When tetragonal boron monoarsenide [P4$_2$/mnm] is calculated with PBEsol, the theoretical smallest direct gap is 1.072 eV. Experiment gives BAs (zinc blende, F-43m) a smallest direct gap of 4.12 eV (300 K, spectroscopic ellipsometry).